DFT results

DFT-r2SCAN run on L12 TaRh3 in Pm-3m, no. 221 finished: calculated band gap = 0.00 eV
PBEsol+D3(BJ) run on Cs2Pb2Br3Cl3 in R-3m, no. 166 finished: calculated band gap = 1.43 eV [experimental value: CsPbBr1.5Cl1.5 (alloy, Pnma): band gap 2.6 eV (diffuse reflectance)]
HSE06@PBE run on HgCdS2 in P63mc, on the lattice of HgZnS2 finished: calculated band gap = 1.36 eV
rev-vdW-DF2 run on GaB3N2As2 in Pmm2, no. 25 finished: calculated band gap = 0.28 eV
DFT-HSE06 run on Ba2SrP2O8 in R-3m, no. 166 finished: calculated band gap = 7.32 eV
PBE0 run on TlPbClI2 in P4/mmm finished: calculated band gap = 2.41 eV
DFT (LDA) run on Al4TeSeS2 in P3m1, no. 156, +2% uniaxial strain parallel to [11-20] finished: calculated band gap = 0.22 eV
HSE03 run on GeSiO4 in Cmmm, no. 65, -2% biaxial strain parallel to (001) finished: calculated band gap = 4.99 eV